Computed values

Task: estimate the r²SCAN result for the (101) face of B2CoIr5Sc2 (P4/mbm, tetragonal) (nonmagnetic calculation).
Answer: E_surf 2.46 J/m2

Q: What does r2SCAN+U give for the neutral oxygen vacancy (V_O) in Fe2O6W (Pbcn, orthorhombic) (O-rich chemical potentials)?
A: The ΔEf is 3.29 eV.

Task: estimate the HSE result for Mo2O8PbTl2 (R-3m, rhombohedral).
Answer: calculated minimum direct band gap 4.31 eV

Task: estimate the r2SCAN+U result for Mn3O6Te (R-3, rhombohedral).
Answer: volume 12.2 A^3/atom
Experiment gives Mn3O6Te (R-3) a volume of 12.11 Å³/atom (293 K, diffraction).

Task: estimate the r²SCAN result for the (331) face of cubic Laves phase HfNi2 (nonmagnetic calculation).
Answer: E_surf 2.36 J/m2

Task: estimate the r²SCAN result for Ba2AcPt (Pnma).
Answer: ΔHf -0.54 eV/atom

Q: What does HSE give for malayaite (CaO5SiSn)?
A: The calculated band gap is 5.33 eV.

Q: What does RPA, on RPBE's structures give for the (001) face of GaNb3Si (Pmc21, orthorhombic) (sites: 2)?
A: The RPA adsorption energy of CO is -2.35 eV.

Q: What does r²SCAN give for the (100) face of double perovskite Ba2InO6Ta?
A: The E_surf is 1.20 J/m2.

Task: estimate the GGA-PBEsol result for Co2Si2Zr (I4/mmm, tetragonal).
Answer: shear modulus 119 GPa and Young modulus 299 GPa

Q: What does r²SCAN give for the (0001) surface of Rh5B4 (P63/mmc)?
A: The ΔE_CO* (r2SCAN) is -1.936 eV.

Q: What does DD-r2SCANH with spin-orbit coupling give for AsBiS3 (Pna21, orthorhombic)?
A: The energy by which the lowest direct gap exceeds the band gap with the DD-r2SCANH functional is 0.07 eV.

Task: estimate the r²SCAN result for the (10-10) face of Hf6N2O (P-31m, trigonal).
Answer: E_surf 2.05 J/m2

Q: What does r²SCAN give for the (001) face of Cr3Ir7 (C2/m, monoclinic)?
A: The work function is 4.45 eV.

Task: estimate the PBEsol ΔSCF, scaled to measurement result for Ba4O10Zr3 (I4/mmm, tetragonal).
Answer: predicted lowest Ce³⁺ 4f → 5d excitation energy 3.71 eV

Q: What does r2SCAN+U give for Li4Ni3Ti3Sb2O16 (Cm)?
A: The shear modulus is 72 GPa and the Young modulus is 185 GPa.

Task: estimate the r2SCAN+rVV10 result for BaCeI6 (P-31c).
Answer: shear modulus 5 GPa and Young modulus 13 GPa

Q: What does a fit to the RPA's screening (on r2SCAN's bands) give for CdMoO6Te (P-421m, tetragonal)?
A: The screening wavenumber is 1.36 Å⁻¹.

Q: What does r2SCAN+rVV10 give for Ni3S8 (R-3, rhombohedral)?
A: The ΔHf is -0.33 eV/atom.

Task: estimate the r2SCAN+rVV10 result for the (010) face of LiN3Si2 (Cmc21, orthorhombic).
Answer: E_surf 2.32 J/m2

Q: What does r²SCAN give for CaCu2Ge2 (I4/mmm)?
A: The density ρ is 6.02 g/cm^3, the cohesive energy of the solid is 3.94 eV/atom and the DOS(EF) is 0.296 per eV per atom.

Task: estimate the the study of adsorption in HSE06+D4 (starting from r2SCAN's structures) result for the (001) surface of TaNb4B6 (Amm2) (remark: on one of two sides that nearly tie).
Answer: H* adsorption energy ΔE_ads (hybrid DFT, HSE06+D4) -1.32 eV

Task: estimate the r2SCAN+rVV10 result for the (100) surface of double perovskite Cs2BiCuCl6 (Fm-3m).
Answer: E_surf 0.32 J/m2

Task: estimate the HSE result for C4H6O5N6 (P21, monoclinic).
Answer: calculated band gap 3.35 eV

Q: What does r²SCAN give for Ca2Zn2As3 (C2/m)?
A: The volume is 21.7 A^3/atom.

Q: What does r²SCAN give for BaSrZnWO6 (I-4)?
A: The ΔHf is -2.70 eV/atom.

Q: What does GGA-PBEsol give for Ag17In9 (Cm, monoclinic) (compare: mixture)?
A: The volume V from the PBE functional revised for solids (PBEsol) is 18.48 A^3/atom and the PBEsol formation enthalpy ΔHf at 0 K is -0.069 eV/atom.

Q: What does r2SCAN+rVV10 give for the (22-1) face of F56I8SnXe7 (C2/m, monoclinic)?
A: The E_surf is 0.10 J/m2.

Q: What does HSE give for KO3PdTb (C2/m, monoclinic) (remark: 4f levels left out)?
A: The calculated band gap is 2.49 eV.

Q: What does DD-RSH-CAM with spin-orbit coupling give for Ga2GeMgN4 (I-42m, tetragonal)?
A: The calculated band gap is 3.94 eV.

Task: estimate the r2SCAN+U, from the elastic constants result for Cr8Cu7MnO32 (P-1, triclinic).
Answer: longitudinal sound velocity vl (polycrystalline average) 5.67 km s⁻¹, polycrystalline shear wave velocity vs 3.07 km s⁻¹ and ΘD (elastic) 438 K

Q: What does r²SCAN give for In4Se5S (C2/m)?
A: The ΔHf is -0.62 eV/atom.